{"compound": "GaAlLa2O6", "space_group": "R-3, no. 148", "method": "SevenNet-l3i5 (machine-learned potential)", "formation energy [eV per atom]": -3.0}
{"compound": "Si12CN15", "space_group": "Pm, no. 6", "method": "r2SCAN", "theoretical widest gap near the Fermi level [eV]": 3.151, "theoretical gap between filled and empty levels [eV]": 1.212}
{"compound": "lead zirconium oxide", "space_group": "P4mm, no. 99", "method": "r2SCAN", "volume [Å³ per atom]": 15, "measured": "PbZrO3 (Pbam): volume = 14.27 Å³/atom (100 K, diffraction)"}
{"compound": "cubic gallium mononitride (1 1 0)", "system": "4.8 Å thin film", "method": "PBE0@PBE", "theoretical smallest direct gap [eV]": 3.357, "measured": "bulk GaN (zincblende, F-43m): band gap = 3.23 eV (direct, modulated photoreflectance)"}
{"compound": "Al5InN6", "space_group": "P3m1, no. 156", "system": "neutral Al vacancy (site 2 of 5), 48-atom supercell", "method": "PBE0", "remark": "doubtful: the moment doesn't fit the electron count, so bands are partly filled on this k-mesh", "theoretical widest gap near the Fermi level [eV]": 2.254, "theoretical gap between filled and empty levels [eV]": 0.000, "net spin moment of the cell [μB]": 2, "largest spin moment on one atom [μB]": 0.434}
{"compound": "indium monoantimonide", "method": "SevenNet-l3i5 (machine-learned potential)", "shear modulus (Hill average) [GPa]": 11.90, "Young's modulus (Hill average) [GPa]": 32.30, "elastic constant C11 [GPa]": 49.41, "elastic constant C12 [GPa]": 31.81, "elastic constant C44 [GPa]": 14.56, "Poisson's ratio (Hill average)": 0.357, "measured": "shear modulus = 23 GPa (isotropic average), Young's modulus = 61.9 GPa (zincblende, isotropic polycrystal average), C11 = 64.7 GPa (cubic), C12 = 36.7 GPa (zincblende, 298 K), C44 = 30.2 GPa (single crystal, 300 K), Poisson's ratio = 0.298 (isotropic average of measured elastic constants)"}
{"compound": "Ge3C", "space_group": "P63mc, no. 186", "system": "neutral Ge vacancy (next to 3 C), 32-atom supercell", "method": "GFN1-xTB (tight binding)", "density of states within about 0.4 eV of the Fermi level [states/eV per atom]": 0.180}
{"compound": "ZnHgCd3Te5", "space_group": "R3m, no. 160", "method": "Stillinger-Weber (force field)", "bulk modulus [GPa]": 45}
{"compound": "CdSnTe2", "space_group": "R-3m, no. 166", "system": "neutral native Sn interstitial, 28-atom cell, μi = μi(pure element)", "method": "PBEsol", "formation energy [eV]": 1.7}
{"compound": "Al2NiCo", "space_group": "I4/mmm, no. 139", "method": "PBE", "bulk modulus [GPa]": 162}
{"compound": "AlB2-type manganese diboride", "system": "neutral Mn antisite on the B site, 24-atom supercell", "method": "PBE", "mean outward shift of the defect site's first shell of neighbours [Å]": 0.105, "largest shift of a host atom [Å]": 0.275}
{"compound": "tetragonal platinous sulfide", "system": "P on the S site, 25% P doping", "method": "r2SCAN", "lattice constant a [Å]": 3.457, "lattice constant c [Å]": 6.258, "mean distance from the doped site to its 4 nearest neighbours [Å]": 2.297, "change in volume per atom [%]": 0.132}
{"compound": "ordered In0.8Al0.2P (11-20)", "space_group": "R3m, no. 160", "system": "8.2 Å thin film", "method": "PBEsol", "surface energy [J/m²]": 0.7}
{"compound": "Ge4SnSiN8", "space_group": "P1, no. 1", "method": "PBE", "density [g/cm³]": 5.470, "mean distance to the nearest neighbour [Å]": 1.830, "lattice constant a [Å]": 5.997, "lattice constant b [Å]": 6.000, "lattice constant c [Å]": 6.002, "mean distance from Si to its 4 nearest neighbours [Å]": 1.768}
{"compound": "Ga2AlAs3", "space_group": "P3m1", "system": "Bi substituting for As (site 5 of 6), 16.7% Bi", "method": "PBE+D3(BJ)", "theoretical gap between filled and empty levels [eV]": 0.000}
{"compound": "Ta3N5", "space_group": "Cmcm", "system": "(001) surface, 10.3 Å film", "method": "PBE0@PBE", "theoretical smallest direct gap [eV]": 3.216}
{"compound": "LiSrSb", "space_group": "Pnma", "system": "(010) surface, 9.5 Å film", "method": "LDA", "electron affinity [eV]": 2.2}
{"compound": "BiSb5Te9", "space_group": "P1, no. 1", "system": "neutral Te vacancy (site 6 of 9), 30-atom cell, μi = μi(pure element)", "method": "optB86b-vdW", "remark": "doubtful: it includes the strain energy of another functional's geometry", "formation energy [eV]": 1.8}
{"compound": "GaAl2Li3O6", "space_group": "C2/m, no. 12", "method": "GW (G0W0 from PBE)", "theoretical band gap [eV]": 5.1}
{"compound": "pyrite-type palladium diselenide", "method": "LAK", "density of states within about 0.4 eV of the Fermi level [states/eV per atom]": 0.573}
{"compound": "dibismuth tritelluride", "space_group": "R-3m, no. 166", "system": "two-dimensional (2D) nanosheet, N = 2 layers", "method": "optB88-vdW", "theoretical band gap [eV]": 0.6, "measured": "Bi2Te3 (rhombohedral tetradymite, R-3m): band gap = 0.14 eV (film, 10 layers, 300 K, ARPES)"}
{"compound": "TiZrSr2O6", "space_group": "P4/m, no. 83", "method": "PBEsol", "volume [Å³ per atom]": 13}
{"compound": "Pd2SrGe2 (1 0 0)", "space_group": "I4/mmm, no. 139", "system": "8.7 Å thin film", "method": "r2SCAN", "work function [eV]": 3.8}
{"compound": "titanium(III) oxide chloride", "space_group": "Pmmn, no. 59", "system": "two-dimensional (2D) nanosheet, N = 2 layers", "method": "r2SCAN+D3(BJ)", "remark": "doubtful: the k-mesh, or the interpolation on it, may be too coarse", "mean distance to the nearest neighbour [Å]": 2.121, "height between the outermost atoms [Å]": 12.54, "mean spacing of the layers [Å]": 7.540}